Calculated properties

Na2VIO7 in Pmna by r2SCAN+U -> mean atomic volume 15 A^3/atom
Tl2TeBr6 in P4/mnc by DFT (PBE) -> mean atomic volume 36 A^3/atom [expt.: volume 33.10 Å³/atom (diffraction)]
Ca3PbN in Pm-3m by r2SCAN meta-GGA -> shear modulus 39 GPa, Young's modulus 95 GPa
Co4Cr16O39 in Pmm2 by r2SCAN+U -> Young's modulus 286 GPa
NaBiTc2O6 in R3 by r2SCAN+rVV10 -> density 7.33 g/cm3, decomposition energy (negative if stable) 17 meV per atom, E_coh per atom 5.06 eV atom⁻¹
RbLaTiO4 in P4/nmm by r2SCAN+rVV10 -> shear modulus 45 GPa, Young's modulus 116 GPa
Ti5Sb3Se in P63/mcm by r2SCAN meta-GGA (remark: the magnetic order is undecided) -> net magnetic moment μ 0.0 μB/atom
AgSrTeF in P4/nmm by r2SCAN+rVV10 -> formation energy per atom -2.2 eV atom⁻¹
Hg3V2O8 in R-3m by r2SCAN meta-GGA -> mean atomic volume 14 A^3/atom
PbLu2O4 in Cmcm by r2SCAN+rVV10 -> formation energy per atom -3.1 eV atom⁻¹
Gd3GaC3 in Pmma by r2SCAN meta-GGA -> computed energy gap 0.0 eV
NaCaHoH6 in P-6 by r2SCAN meta-GGA -> mean atomic volume 11 A^3/atom
epsilon-Fe3N by DFT (PBE) -> mean atomic volume 10 A^3/atom [expt.: volume 10.58 Å³/atom (diffraction)]
LiLuO2 in I41/amd by PBEsol, at the ground state's structure -> estimated depth of the Ce³⁺ 5d level below the conduction band edge -0.04 eV
CoFeF4 in I41md by r2SCAN+U -> mean atomic volume 12 A^3/atom
Th2IrI2 in R-3m by r2SCAN+rVV10 -> net magnetic moment μ 0.0 μB/atom
fcc K by r2SCAN meta-GGA -> mean atomic volume 77 A^3/atom [expt.: K (Im-3m): volume 72.23 Å³/atom (78 K, diffraction)]
tetradymite Bi2Te2S by DFT (PBE) -> density 6.84 g/cm3, decomposition energy (negative if stable) -12 meV per atom, E_coh per atom 2.88 eV atom⁻¹ [expt.: density 7.3 g/cm³ (tetradymite)]
Rb3PbBi3 in Cm by r2SCAN meta-GGA -> computed energy gap 0.0 eV
CuAlSi2N4 in I-4 by r2SCANh -> formation energy per atom -1.1 eV atom⁻¹
KNa2AuO2 in Pnnm by r2SCAN meta-GGA -> mean atomic volume 18 A^3/atom [expt.: volume 18.71 Å³/atom (diffraction)]
ullmannite-type BiIrS by vdW-DF3-opt2 -> formation energy per atom -0.3 eV atom⁻¹
ordered Cs0.5Rb0.5Au in Cmcm by DFT (PBE) -> mean atomic volume 53 A^3/atom
CuVF5 in C2/c by r2SCAN+U -> largest atomic magnetic moment 1.43 μB, magnetic polarization J 0.00 T, ferromagnetic stabilization energy relative to the lowest competing magnetic order -74 meV per magnetic atom
NaVF3 in Cc by r2SCAN+U -> computed energy gap 2.4 eV
TaO2F in P21/c by r2SCAN+rVV10 -> mean atomic volume 12 A^3/atom
NiVO4 in C2/c by r2SCAN+U -> formation energy per atom -1.7 eV atom⁻¹
PbPtS in P213 by DFT (PBE) -> mean atomic volume 21 A^3/atom
SrCu2S2 in I4/mmm by HSEsol -> mean atomic volume 17 A^3/atom
Cs2NiCl5 in P4/mmm by r2SCAN meta-GGA -> computed smallest direct gap 0.95 eV
CuSe3Br in Pmna by DFT (PBE) -> density 4.51 g/cm3, decomposition energy (negative if stable) 25 meV per atom, E_coh per atom 2.70 eV atom⁻¹
Mn2TiBr6 in P-31m, double counting: following, kelvin: 600 by PBEsol+DMFT at 600 K -> proportion of states on the magnetic ions at that gap's poorer edge 85 %